Simulation summary

When unstrained SiC (cubic, F-43m) is measured, the smallest direct gap is 6.0 eV (300 K). We ran GFN1-xTB (tight binding) on moissanite-6H (SiC) (strained +1.5% in shear between [1-100] and [11-20]) and found that its theoretical minimum direct band gap is 2.936 eV.
We ran PBE0 on Zn3Cd3S2Te4 (Pm) and found that its theoretical minimum direct band gap is 1.815 eV.
In experiments on GaSe (R3m) at ambient pressure, the band gap is 2.1 eV (Photoluminescence). When γ-GaSe (under 4.5 GPa) is calculated with DD-r2SCANH, the theoretical minimum direct band gap is 2.052 eV.
We ran MVS on ZnPb2Ge2O7 (P-421m) (under 9 GPa) and found that its theoretical minimum direct band gap is 2.340 eV.
Measurements on unstrained Cu2GeSe3 (Cc) find a band gap of 0.81 eV (300 K, optical absorption edge). When Cu2GeSe3 (Cc) (-0.5% [100] uniaxial strain) is calculated with DFT-HSE06, the theoretical minimum direct band gap is 0.448 eV.
We ran rSCAN on ordered Sc0.5Al2.5BN4 (P3m1) and found that its theoretical minimum direct band gap is 2.614 eV.
We ran DFT-HSE06 on ZnBeSeTe (R3m) and found that its theoretical minimum direct band gap is 2.435 eV.
In experiments on Ar (Fm-3m), the band gap is 14.2 eV (exciton series limit in absorption and reflection). We ran DD-r2SCANH on face-centered cubic Ar and found that its theoretical minimum direct band gap is 14.28 eV.
We ran DFT-HSE06 on CsAuS (Cmcm) and found that its theoretical minimum direct band gap is 2.953 eV.
When Zn7S5SeTe (R3m) is calculated with DFT-r2SCAN, the theoretical minimum direct band gap is 0.731 eV.
When Tl3SO3F3 (R3) is calculated with DFT-HSE06, the theoretical minimum direct band gap is 3.420 eV and the median photon energy hν for optical transitions is 8.274 eV.
When Bi3SbTe3 (P21/m) (in the unit cell of Bi3SbSe3) is calculated with DFT-HSE06, the theoretical minimum direct band gap is 0.554 eV.
We ran DFT (LDA) on ordered MgGe0.5Si0.5N2 (I-42m) and found that its theoretical minimum direct band gap is 2.575 eV.
When Cu2SO3 (P21/c) (biaxial ε_∥ = +1.6%, (010) plane) is calculated with optB88-vdW, the theoretical minimum direct band gap is 2.063 eV.
When Pb5Mg2S5Se2 (Cm) (-1% [010] uniaxial strain) is calculated with GW (G0W0@PBEsol), the theoretical minimum direct band gap is 1.091 eV.
When Pb3Ca2O8 (C2/m) is calculated with DFT-PBEsol, the theoretical minimum direct band gap is 1.428 eV.
We ran HSE06+D3(BJ) on C6Br6 (P21/c) and found that its theoretical minimum direct band gap is 3.346 eV and its reciprocal of the direction-averaged inverse hole effective mass is 1.313 m_0.
When Zn2Si2P3Bi (C2) is calculated with DFT-HSE06, the theoretical minimum direct band gap is 1.361 eV and the reciprocal of the direction-averaged inverse hole effective mass is 0.225 m_0.
We ran DFT-PBEsol on Ge2N2O (Cmc21) (+0.75% [100] uniaxial strain) and found that its theoretical minimum direct band gap is 2.782 eV.
Measurements on unstrained SnSe (orthorhombic layered Pmcn, Pnma) find a smallest direct gap of 1.05 eV (300 K, polarised white-light reflection/transmission). We ran M06-SX on β-SnSe (biaxial ε_∥ = -1.5%, (001) plane) and found that its theoretical minimum direct band gap is 0.898 eV.
We ran DFT-HSE06 on Ga4PbBaO8 (Pm) and found that its theoretical minimum direct band gap is 4.859 eV.
When C5H4N2O3S2 (P-1) is calculated with N12-SX, the theoretical minimum direct band gap is 3.322 eV.
When ZrPbSi2O7 (C2) is calculated with DD-r2SCANH, the theoretical minimum direct band gap is 5.926 eV.
We ran optB88-vdW on C5H4Br2OS2 (C2/c) and found that its theoretical minimum direct band gap is 2.493 eV.
When HfSn2S5Se (Cm) (at 1.5 GPa) is calculated with r2SCANh, the theoretical minimum direct band gap is 1.885 eV.
When HgPb5S3Te3 (P3m1) is calculated with GW (G0W0@r2SCAN), the theoretical minimum direct band gap is 1.073 eV and the median photon energy hν for optical transitions is 2.651 eV.
When ScCuSe2 (P3m1) is calculated with DFT-PBEsol, the theoretical minimum direct band gap is 1.159 eV.
We ran DFT-PBEsol on Pb2GeO4 (I4/mmm) and found that its theoretical minimum direct band gap is 2.290 eV.
We ran GW (G0W0@HSE06) on IrCo3Ti4As4 (P-43m) and found that its theoretical minimum direct band gap is 1.892 eV and its median photon energy hν for optical transitions is 4.375 eV.
We ran HSE06+D3(BJ) on C6H5ClN2O2 (Pc) (under 2 GPa) and found that its theoretical minimum direct band gap is 2.295 eV.
When SnTi2SSe5 (P3m1) is calculated with HSE06+D3(BJ), the theoretical minimum direct band gap is 0.616 eV.
We ran BLYP on Cu3TaSe4 (I-42m) and found that its theoretical minimum direct band gap is 0.603 eV.